| Formula | Space group | Case | Theory | Remark | Result | measured |
|---|---|---|---|---|---|---|
| monoclinic In₆Se₅S | Cm | 2D sheet, 1 layer thick | r2SCAN+D3(BJ) | - | heat of formation -0.62 eV per atom | - |
| Mg3STe2 | P-3m1 | (11-20) surface, 4.0 Å film | HSE06 | - | E_vac − E_VBM 5.59 eV | - |
| BN | F-43m | (110) surface, 7.6 Å film | r2SCAN | - | surface energy 2.98 J m-2 | - |
| trigonal MgZn₂O₃ | P3m1 | gallium substituting for zinc (GaZn) (site 3 of 4), 1/12 substitution | PBE | - | lattice parameter a 3.299 Å; lattice parameter c 15.79 Å; average distance from the impurity site to the 4 nearest atoms 1.916 Å; ΔV_atom/V_atom 0.603 % | - |
| monoclinic ordered In₀.₅Ga₀.₅Se | Pm | 2D sheet, 2 ML | r2SCAN+D4 | - | theoretical lowest direct band-gap energy E_dir 1.643 eV | - |
| rhombohedral Al | R3̄m | (101̄1)-oriented surface, 17.5 Å thin film | WC | - | N(E) within ~0.2 eV of EF 0.269 states/eV per atom | - |
| CsCl-type FeAl | - | (110)-oriented surface, 10.1 Å thin film | PET-OMat-S (machine-learned potential) | - | surface energy 1.86 J m-2 | - |
| B1 ZrN | - | (001)-oriented surface, 9.1 Å thin film | PBE | - | N(E) within ~0.2 eV of EF 0.428 states/eV per atom | - |
| monoclinic ordered Zr₀.₅Ti₀.₅O₂ | P2/c | (001)-oriented surface, 7.6 Å thin film | HSE06 | - | theoretical lowest direct band-gap energy E_dir 4.039 eV | bulk Zr0.5Ti0.5O2 (alloy, Pbcn): band gap = 3.65 eV (diffuse reflectance at room temperature) |
| rock-salt RbBr | - | neutral interstitial hydrogen atom (Hᵢ), 32-atom host supercell | PBEsol | doubtful | maximum local spin moment 0.221 μB | - |
| HfO2 | - | (001) film, about 10 Å thick, with S for the outermost O | PBE | - | electron affinity χ 4.33 eV | - |
| orthorhombic CoPd₂Ni | Pmm2 | (110)-oriented surface, 6.4 Å thin film | r2SCAN | doubtful: it includes the strain energy of another functional's geometry | surface energy 1.62 J m-2 | - |
| gamma-GaSe | - | neutral missing gallium atom (VGa) (site 1 of 2), 64-atom supercell at +2% (0001) epitaxial strain | PBE+D3(BJ) | - | average outward breathing displacement of the defect's nearest neighbours -0.571 Å; maximum host-atom displacement 1.207 Å | - |
| cubic ZnCdIn₄O₈ | F4̄3m | - | WC | - | conduction-band effective mass 0.17 m0 | - |
| CdHgZn2Se2S2 | Pm | - | MACE-MPA-0+D3(BJ) (machine-learned potential) | - | Voigt–Reuss–Hill shear modulus 18.13 GPa; Hill Young's modulus EH 49.31 GPa; highest Γ-point phonon frequency of the simulation cell 294.6 cm-1; excess enthalpy over a mechanical mixture of Pm CdHgZn₂S₄ and Pm CdHgZn₂Se₄ 5.309 meV/atom | - |
| Ag2P2TeS5 | Cm | - | PET-OMat-S (machine-learned potential) | doubtful: the cell and its end members may not have kept one structure | excess enthalpy over a mechanical mixture of C2/m AgPS₃ and C2/m AgPTe₃ 10.35 meV/atom | - |